Simulation summary

When Mg2Zn3SeS4 (I-4m2) is calculated with derived from HSE06 and from r²SCAN's bands fitted to HSE06's (with spin-orbit coupling), the calculated band-gap energy (incl. SOC) is 3.47 eV.
When Cu$_2$MgSiS$_4$ (Pmn2$_1$) is calculated with derived from HSE06 and from r²SCAN's bands fitted to HSE06's (with spin-orbit coupling), the calculated band-gap energy (incl. SOC) is 3.07 eV. Experiment gives it a band gap of 3.2 eV (powder, UV/Vis/NIR diffuse reflectance).